1. BiIn$_2$Ni$_4$Ti$_4$Sb (I$\bar{4}$): HSE06 (remark: without LO-TO splitting) ω$_{max}$(Γ) 265 1/cm
2. AlGa$_6$N$_7$ (I$\bar{4}$m2): GW (G0W0 from r2SCAN) calculated minimum direct band gap 3.268 eV
3. Si4GeSn3 (P2): PBEsol lowest q = 0 optical phonon frequency ν$_{opt}$ (minus sign if imaginary) 47.52 1/cm
4. Zr$_2$N$_2$O (C2/m): SevenNet-l3i5 (machine-learned potential) lowest q = 0 optical phonon frequency ν$_{opt}$ (minus sign if imaginary) 114.3 1/cm
5. barium magnesium tungstate (Fm-3m), same cell size and shape as Ba2CdWO6: PBEsol (remark: without LO-TO splitting) ω$_{max}$(Γ) 744 1/cm [experiment: unstrained Ba2MgWO6 (Fm-3m): highest zone-centre phonon 813 cm⁻¹ (powder, Raman)]
6. SiSn (P$\bar{6}$m2), (0001) biaxial strain, ε$_∥$ = +1.6%, ε$_⊥$ = 0: B3PW91 calculated minimum direct band gap 0.858 eV, E(ε) − E(0) 6.457 meV/atom, average in-plane stress (σ$_{xx}$ + σ$_{yy}$)/2 (tensile > 0) 2.436 GPa
7. ZnHgSe$_2$ (R3m): r2SCAN density 6.777 g/cm³, average nearest-neighbour interatomic distance 2.509 Å, unit-cell edge length a 4.171 Å, unit-cell edge length c 20.68 Å, average distance from the Se site to its 4 nearest neighbors 2.569 Å
8. Ga$_2$B$_2$AsBi$_3$ (C2): SevenNet-0 (machine-learned potential) (remark: doubtful: it relaxed to a cell whose proportions differ from the given one's by over 8%) formation energy from the elements 0.35 eV/atom
9. In$_2$Au (P4/mmm): AM05 formation energy from the elements -0.13 eV/atom [experiment: In2Au (Fm-3m): formation enthalpy -18 kcal/mol (298.15 K)]
10. AlGa$_3$P$_2$As$_2$ (P3m1), under uniaxial strain of +2.4% in the [1$\bar{1}$00] direction: r2SCAN (remark: doubtful) static relative permittivity 11.7
11. Sn$_2$NiInPd (P3m1): SevenNet-0 (machine-learned potential) C$_{44}$ 14.72 GPa, ν$_{VRH}$ 0.448, longitudinal wave velocity of the polycrystalline aggregate 3.402 km/s, polycrystalline shear wave velocity 1.047 km/s, elastic Debye temperature θ$_D$ 131.0 K
12. ReTiSeTe$_3$ (P3m1): PBEsol mean density of states in a window of roughly ±0.2 eV centred on E$_F$ 0.613 states/eV per atom